Computed values

At the DFT (r2SCAN) level, orthorhombic In2PdSr in #63 shows an incompressibility of 52 GPa.
According to DFT (r2SCAN), Sc31TiAg32 in Im-3m has a formation enthalpy of -0.25 eV per atom.
According to hybrid DFT (HSE06), triclinic Ta8La7CaO8N16 in #1 has a magnetic moment of 0.00 μB/atom.
At the DFT (r2SCAN) level, monoclinic gallium(III) telluride (Ga2Te3) in #9 shows a cell volume per atom of 32.3 Å³ per atom.
According to DFT (r2SCAN), trigonal Nb4Sr5O15 in #165 has a magnetic moment of 0.00 μB/atom.
At the DFT (r2SCAN) level, the (011) surface of LiTa5Ru6 in Immm shows a surface energy per unit area of 2.46 J m⁻².
At the DD-r2SCANH level, monoclinic ErK3F6 in #14 (remark: 4f levels left out) shows a difference between the lowest direct and fundamental band gaps (E_dir − Eg) in DD-r2SCANH of 0.10 eV.
At the DFT (r2SCAN) level, orthorhombic GaCoGe2 in #63 shows a magnetic moment of 0.00 μB/atom.
At the DFT (r2SCAN) level, tetragonal Al8Cu4Ag3CsTe16 (114) in #82 (remark: perhaps lowered by a distortion) shows a surface energy per unit area of 0.24 J m⁻².
At the DFT (r2SCAN) level, rhombohedral GaNi2SbO6 in #146 shows a cell volume per atom of 10.2 Å³ per atom.
According to r2SCAN+rVV10, triclinic TlSbSeS in #2 has a ρ_calc of 6.43 g/cm³, an energy above the convex hull of competing phases of 15 meV atom⁻¹ and a cohesive energy per atom of 3.12 eV per atom.
According to r2SCAN+D4, rhombohedral gallium(III) selenide (Ga2Se3) in #166 has a rigidity modulus of 22 GPa and an E of 56 GPa. Experiment gives Ga2Se3 (F-43m) a Young's modulus of 60.5 GPa (Berkovich nanoindentation).
At the DFT (r2SCAN) level, tetragonal Ir17RuMg36 in #123 shows a formation enthalpy of -0.33 eV per atom.
At the r2SCAN+rVV10 level, zinc-blende ZnSe in F-43m shows a {001} Wulff area fraction of 1.8 %.
At the BEEF-vdW, on RPBE's structures level, tetragonal Ru5Ta3B2 (001) in #127 (slab: large) shows an adsorption energy ΔE_ads of CO calculated with the BEEF-vdW functional of -3.24 eV.
According to DFT (r2SCAN), triclinic Au15Ag40Mo in #1 has a cell volume per atom of 17.4 Å³ per atom.